Calculated properties

compound; space group; case; method; remark; result; measured
germanium(II) selenide (GeSe); -; 2D sheet; HSE06; -; E_vac − E_VBM 4.9 eV; -
hafnium(IV) selenide (HfSe₂); P6₃/mmc, no. 194; 2D sheet, 2 layers; PBE+D3(BJ); -; electron affinity 5.6 eV; -
rutile hafnium(IV) oxide(001) surface; -; 8.0 Å film; LDA; -; E_vac − E_VBM 5.6 eV; -
Ba3Al3SiGe2; R32; -; r²SCAN; -; "crystal density 4.359 g/cm3; average nearest-neighbor distance 2.860 Å; a 7.507 Å; unit cell dimension c 15.61 Å; mean separation ⟨d⟩ between germanium and its 3 closest neighbors 2.514 Å; mean separation ⟨d⟩ between silicon and its 3 closest neighbors 2.479 Å"; -
GaS₈V₄(001) surface; F4̄3m, no. 216; 14.4 Å film; r²SCAN; doubtful: it includes the strain energy of another functional's geometry; E_surf 0.4 J/m2; -
AlGa₃In₂N₆(101̄0) surface; P31m, no. 157; 4.9 Å film; HSE06@PBE; -; calculated direct band gap 1.856 eV; -
chalcopyrite copper gallium ditelluride; -; -; SevenNet-0+D3(BJ) (machine-learned potential); -; enthalpy of formation -0.2 eV/atom; formation enthalpy -168.2 kJ/mol
CaH2; Fm-3m; (110) surface, 17.1 Å film; PBEsol; -; E_vac − E_VBM 2.7 eV; -
Ga12TeS5Se6; P31m; -; PET-OMAD-S+D3(BJ) (machine-learned potential); -; mean atomic volume 22 Å³/atom; -
NaLiBa2Pd2H6; P-3m1; -; GW (G₀W₀@PBEsol); -; calculated energy gap 2.1 eV; -
HfNb₂O₆; P4₂/mnm, no. 136; V_Nb×, 36-atom cell, from the pure elements; WC; doubtful: it includes the strain energy of another functional's geometry; defect formation energy 2.2 eV; -
Sn2SeS; P4/mmm; -; PBEsol; -; mean atomic volume 25 Å³/atom; -
Sb2S3; -; sheet; HSEsol; -; E_vac − E_VBM 6.6 eV; -
BaCu₂O₅Y; P4/mmm, no. 123; V_O× (site 2 of 2), 36-atom cell, from the pure elements; SevenNet-0 (machine-learned potential); -; defect formation energy 0.9 eV; -
lautite (AsCuS); Pnma, no. 62; (001) face, 10.9 Å film; PET-OMAD-S (machine-learned potential); -; E_surf 1.0 J/m2; -
CuAu-type NiPt(101) surface; -; 13.0 Å film; r²SCAN; doubtful: it includes the strain energy of another functional's geometry; E_surf 1.8 J/m2; -
β-platinous iodide; P2₁/c, no. 14; -; PBE; doubtful: it includes the strain energy of another functional's geometry; enthalpy of formation -0.2 eV/atom; PtI2 (phase not stated): formation enthalpy -17 kJ/mol (298.15 K)
hexagonal-diamond germanium(112̄0) surface; P6₃/mmc, no. 194; 4.0 Å film, hydrogen-capped; PBE; -; electron affinity 2.4 eV; -
PtGe2; Pnnm; (001) surface, 5.8 Å film; PBEsol; -; "average nearest-neighbor distance 2.425 Å; z_max − z_min of the slab's atomic positions 4.152 Å; closest atom–atom distance 2.409 Å"; -
MoAl2; Cmmm; (010) surface, 18.2 Å film; PW91; -; DOS within ~0.2 eV of EF 0.827 states/eV per atom; -
Zr3CN; R-3; neutral O interstitial, 30-atom cell, from the pure elements; RPBE; doubtful: it includes the strain energy of another functional's geometry; defect formation energy -5.1 eV; -
Ta2AsP; -; (11-20) film, about 10 Å thick; RPBE; -; DOS within ~0.2 eV of EF 0.541 states/eV per atom; -
MoS₂Se₂Ta; P6̄m2, no. 187; Cl_S, 1 in 8; PBE+D3(BJ); -; DOS within ~0.4 eV of EF 0.295 states/eV per atom; -
AlGa₃O₆; R3, no. 146; -; r²SCAN; -; "calculated largest gap near EF 3.697 eV; calculated energy gap between occupied and unoccupied states 3.697 eV"; Al0.5Ga1.5O3 (alloy, monoclinic beta, C2/m): band gap 5.15 eV (film, XPS energy loss onset)
Al₂In₂N₆ScY; P3m1, no. 156; V_N× (site 2 of 6), 36-atom cell; PBEsol; -; "mean radial displacement of the defect's first coordination shell (positive outward) 0.076 Å; maximum host-atom displacement 0.195 Å"; -
PbF4; I4/mmm; neutral F vacancy (1-fold site), 25-atom cell; PBE+D3(BJ); -; "net magnetic moment of the simulation cell (spin only) 0.926 μ_B; maximum atom-resolved spin moment 0.192 μ_B"; -
As₃In₄P; P4̄2m, no. 111; under +1.6% of biaxial strain in the (001) plane; PBE; doubtful: the k-points may have missed a band edge, or a crossing of bands; calculated energy gap between occupied and unoccupied states 0.048 eV; -
In₂N₃Sc; Cmc2₁, no. 36; -; PBE; -; "transverse acoustic velocity vT in polycrystalline form 2.942 km/s; Debye temperature from elastic constants 393.7 K"; -
HfS₂Se₂Sn; P1, no. 1; -; HSE06; -; calculated energy gap 0.5 eV; -
Cu₄Ga₃InO₈; P2/m, no. 10; In_Ga× (site 2 of 3), 32-atom cell, from the pure elements; r2SCAN+D3(BJ)-ATM; -; defect formation energy 1.3 eV; -
luzonite-type Ga3InP4; P-43m; Zn substituting for Ga, 1 in 12; PBE; doubtful: it includes the strain energy of another functional's geometry; substitution energy 0.7 eV; -
C₇Nb₂Ta₃Ti₂; R3m, no. 160; B_C (site 3 of 7), 4.76% B; PBEsol; -; DOS within ~0.4 eV of EF 0.305 states/eV per atom; -